Computed values

calcium manganese fluoride (CaMnF6) (space group R-3) / r2SCAN+U / volume: 13.8 Å³/atom
Pb4SeBr6 (space group Imm2) / DFT (r2SCAN) / volume: 31.7 Å³/atom
SiHF3 (trifluorosilane) (space group Cmm2) / optB86b-vdW / volume: 15.4 Å³/atom
potassium calcium chromium fluoride (KCaCrF6) (space group R3) / r2SCAN+U / volume: 15.7 Å³/atom
YAu8 (space group P-31m) / DFT (r2SCAN) / volume: 18.5 Å³/atom
Hf9Fe2Ni6 intermetallic (space group P-31m) / DFT (r2SCAN) / volume: 16.4 Å³/atom
silver lead sulfide (Ag2PbS2) (space group P-3m1) / DFT (r2SCAN) / volume: 22.3 Å³/atom
BrCl (bromine(I) chloride) (space group P-1) / r2SCAN+rVV10 / volume: 29.0 Å³/atom
Li3Sb (trilithium antimonide) (space group Fm-3m) / DFT (r2SCAN) / volume: 17.5 Å³/atom [observed: volume = 17.64 Å³/atom (diffraction)]
TlOCl (thallium(III) oxychloride) (space group Pmmn) / HSE06+D3 / volume: 20.3 Å³/atom
Sc2Zr6In intermetallic (space group P-6m2) / DFT (r2SCAN) / volume: 23.1 Å³/atom
HfVW (space group P3m1) / DFT (PBE) / volume: 17.4 Å³/atom
Li5DyS4 (space group R-3m) / DFT (r2SCAN) / volume: 18.1 Å³/atom
Ta5Cu3Si5 (space group Cm) / DFT (PBE) / volume: 14.6 Å³/atom
NaFeSiF7 (space group C2/m) / DFT (r2SCAN) / volume: 13.3 Å³/atom
RaBaPo2 (space group P-3m1) / DFT (r2SCAN) / volume: 49.2 Å³/atom
LiAlTe2 (lithium aluminum ditelluride) (space group P3m1) / DFT (r2SCAN) / volume: 30.0 Å³/atom
NaHf2VF11 (space group C2/m) / DFT (r2SCAN) / volume: 14.3 Å³/atom [observed: volume = 14.25 Å³/atom (diffraction)]
KSrFe2O3F3 (space group Pmma) / r2SCAN+U / volume: 12.6 Å³/atom
half-Heusler NbCoGe / PBE0 / volume: 14.9 Å³/atom
potassium manganese chromium oxide (K3MnCrO8) (space group R3m) / DFT (r2SCAN) / volume: 15.6 Å³/atom
cesium bismuth fluoride (CsBi2F7) (space group Fd-3m), spin polarisation off / DFT (r2SCAN) / volume: 18.8 Å³/atom
BiTeF (space group R-3m) / r2SCAN+D4 / volume: 26.8 Å³/atom
NdThGeP (space group I4_1md) / r2SCAN+rVV10 / volume: 26.6 Å³/atom
B13C2 (space group R-3m) / DFT (PBE) / volume: 7.5 Å³/atom
NaSrYI6 (space group P-31c) / DFT (PBE) / volume: 45.0 Å³/atom
rubidium platinum telluride (Rb2Pt3Te4) (space group P6_3/mmc) / r2SCAN+rVV10 / volume: 33.5 Å³/atom
sodium manganese palladium oxide (NaMnPd2O6) (space group C2/m) / r2SCAN+U / volume: 13.3 Å³/atom
Ag2CdSe2 (space group Cmc21) / r2SCAN+rVV10 / volume: 26.8 Å³/atom
KTlCl4 (space group I-4) / r2SCAN+rVV10 / volume: 29.8 Å³/atom [observed: KTlCl4 (I41/a): volume = 30.33 Å³/atom (diffraction)]
chromium tantalum oxide (Cr2Ta4O13) (space group C2/m) / DFT (PBE) / volume: 13.3 Å³/atom
TiPO3F3 (space group R3) / r2SCAN+rVV10 / volume: 15.9 Å³/atom